First-principles data

Within PBE, delta-tungsten mononitride (8 GPa) is found to have an a-axis lattice constant of 2.845 Å, a unit-cell edge length c of 2.889 Å, a crystal density of 16.22 g cm⁻³, a mean nearest-neighbour distance of 2.187 Å, a minimum distance from W to its nearest neighbors of 2.187 Å and a maximum first-shell bond length around tungsten of 2.187 Å. Experiment gives WN (P-6m2) at ambient pressure a = 2.89, c = 2.83 Å (diffraction). Experiment gives WN (hexagonal, P-6m2) at ambient pressure a density of 15.94 g/cm³.
Within PBE, Na4AsBr in I4/mmm (-1% biaxial strain in the (001) plane) is found to have an a-axis lattice constant of 6.617 Å, a unit-cell edge length c of 7.807 Å, a crystal density of 2.398 g cm⁻³, a mean nearest-neighbour distance of 3.047 Å, a minimum distance from As to its nearest neighbors of 3.047 Å and a maximum first-shell bond length around arsenic of 3.047 Å.